hexagonal SnCo [P6_3/mmc, #194], (10-10) face, 6.7 Å slab
functional: HSE06
calculated band gap: 0.00 eV
measured: bulk SnCo (P6/mmm): band gap = 0 eV (metallic, no gap)

monoclinic CdGePAs [Cc, #9], (010) face, 16.5 Å slab
functional: HSEsol
calculated band gap: 1.31 eV

trigonal GaIn2Se2S [P3m1, #156]
functional: HSE06+D3(BJ)
calculated widest gap near the Fermi level: 1.362 eV
calculated gap between filled and empty levels: 1.362 eV

orthorhombic GaLiK2P2 [Ibam, #72]
functional: PBEsol
energy of formation: -0.56 eV/atom

trigonal W2TaTi2N5 [P3m1, #156], neutral W vacancy defect (site 2 of 2), vs. pure elements, 40 atoms/cell
functional: PBEsol
defect formation energy: 0.41 eV

monoclinic BaSbSe2F [P2_1/c, #14]
functional: HSE06+D3
calculated smallest direct gap: 2.029 eV

rhombohedral Ru3LaBa4O12 [R-3m, #166], Ir atom occupying a Ru lattice site (site 1 of 2), 1 in every 6 substituted
functional: r2SCAN+rVV10
remark: not the ground state
density of states within about 0.4 eV of the Fermi level: 0.214 states/eV per atom
spin polarisation near the Fermi level: -77.80 %
net spin moment of the cell: 8.999 μB
largest spin moment on one atom: 1.176 μB

orthorhombic WSeTe [Pmmn, #59], neutral Te vacancy defect, vs. pure elements, 24 atoms/cell
functional: HSE06
remark: doubtful: it includes the strain energy of another functional's geometry
defect formation energy: 2.95 eV